{"formula": "AgPAsN", "sg": "C2", "case": "C2 order with 50% unlike pairs", "xc": "DFT-HSE06", "remark": "doubtful: the cells may differ in a second way, such as a distortion that only some of them made, so their differences needn't come from the stated change", "theoretical E_gap [eV]": 0.00}
{"formula": "Ag4Sn", "sg": "R-3m, #166", "xc": "DFT-r2SCAN", "lowest q = 0 optical phonon frequency ν_opt (minus sign if imaginary) [cm^-1]": 29.00}
{"formula": "Ru3Pt2NiAl2", "sg": "P4/mmm, #123", "case": "sheared by +5.4% between the [001] and [110] axes", "xc": "DFT (LDA)", "near-Fermi-level density of states (DOS, window half-width ≈ 0.2 eV) [states/eV per atom]": 0.951}
{"formula": "cubic yttrium oxide", "measured": "volume 15.07 Å³/atom (298 K, diffraction)", "xc": "DFT-r2SCAN", "volume [Å^3/atom]": 14.9}
{"formula": "ZnAl2GeO6", "sg": "P-6m2, #187", "xc": "DFT-r2SCAN", "near-Fermi-level density of states (DOS, window half-width ≈ 0.2 eV) [states/eV per atom]": 0.068}
{"formula": "GaAg3", "sg": "P63/mmc, #194", "xc": "DFT-PBEsol", "volume [Å^3/atom]": 16.4}
{"formula": "Ce2N2Cl5", "sg": "Cmmm", "case": "at 2 GPa", "xc": "DFT-HSE06", "remark": "doubtful", "near-Fermi-level density of states (DOS, window half-width ≈ 0.2 eV) [states/eV per atom]": 0.564}
{"formula": "PbCd3S4", "sg": "Pm, #6", "case": "+2.25% biaxial strain parallel to (001), zero out-of-plane strain", "xc": "DFT (LDA)", "theoretical E_gap [eV]": 0.62}
{"formula": "CoMnVS4", "sg": "Cm, #8", "case": "moments aligned in the same direction", "xc": "DFT-PBEsol", "lattice parameter along the a axis [Å]": 11.58, "unit-cell parameter b [Å]": 3.157, "lattice parameter c [Å]": 5.632, "D_calc [g/cc]": 5.217, "average nearest-neighbor distance [Å]": 2.241}
{"formula": "NpRu2Si2", "sg": "I4/mmm, #139", "measured": "volume 16.33 Å³/atom (diffraction)", "xc": "DFT-PBEsol", "volume [Å^3/atom]": 16.1}
{"formula": "Ba2AuO2I", "sg": "R-3m, #166", "xc": "DFT-PBEsol", "volume [Å^3/atom]": 27.8}
{"formula": "CoAuCu4Sn6", "sg": "P-3m1, #164", "xc": "DFT-PBEsol", "near-Fermi-level density of states (DOS, window half-width ≈ 0.4 eV) [states/eV per atom]": 0.432}
{"formula": "La4Ir3Ge", "sg": "Pmm2, #25", "case": "at a pressure of 4.5 GPa", "xc": "MACE-MPA-0 (machine-learned potential)", "volume [Å^3/atom]": 23.6}
{"formula": "PtCo4In", "sg": "P-6m2, #187", "xc": "DFT-PBEsol", "net magnetic moment μ [μ_B/atom]": 1.02}
{"formula": "Y2Au3Si", "sg": "Pmm2", "case": "+1.5% biaxial strain in the (100) plane", "xc": "DFT-HSE06", "theoretical E_gap [eV]": 0.00}
{"formula": "TlYbS2", "sg": "P63/mmc, #194", "measured": "a = 3.945, c = 15.277 Å (hexagonal beta-RbScO2 type, single crystal, 273 K, single-crystal X-ray diffraction)", "xc": "DFT-HSE06", "D_calc [g/cc]": 7.282, "average nearest-neighbor distance [Å]": 2.832, "lattice parameter along the a axis [Å]": 3.929, "lattice parameter c [Å]": 15.06, "mean distance between the thallium site and the 6 closest atoms [Å]": 3.235}
{"formula": "Nb2Co3Sn2", "sg": "R3m, #160", "xc": "BEEF-vdW", "remark": "doubtful: it includes the strain energy of another functional's geometry", "E_form [eV atom⁻¹]": -0.12}
{"formula": "gadolinium oxychloride", "sg": "P4/nmm, #129", "case": "-1.5% uniaxial strain parallel to [001]", "xc": "GAM", "net magnetic moment μ [μ_B/atom]": 2.33}
{"formula": "Cs2LiCrH6", "sg": "P-3m1, #164", "case": "ferromagnetic (10-11) sheets with alternating magnetization", "xc": "ωB97X", "theoretical E_gap [eV]": 9.53}
{"formula": "Fe2Al3Ga", "sg": "C2", "xc": "WC", "E_form [eV atom⁻¹]": -0.27}
{"formula": "SnV2S6", "sg": "C2/m", "case": "spins ferromagnetic", "xc": "r2SCAN+D3(BJ)", "volume [Å^3/atom]": 19.7}
{"formula": "cesium tetrafluoroantimonate(III)", "sg": "C2, #5", "xc": "SevenNet-0 (machine-learned potential)", "G_VRH [GPa]": 6.04, "aggregate Young's modulus Y (VRH) [GPa]": 15.83, "polycrystalline Poisson's ratio ν (Hill average)": 0.311, "vL (polycrystal) [km s⁻¹]": 2.362, "polycrystalline transverse sound velocity [km s⁻¹]": 1.237, "Debye temperature (elastic) [K]": 144.5}
{"formula": "Pt6AgAu", "sg": "P4/mmm, #123", "case": "+1.5% (001) biaxial strain", "xc": "DFT-PBEsol", "theoretical E_gap [eV]": 0.00}
{"formula": "HfSn3S4Te4", "sg": "C2, #5", "xc": "MACE-MPA-0 (machine-learned potential)", "volume [Å^3/atom]": 29.4}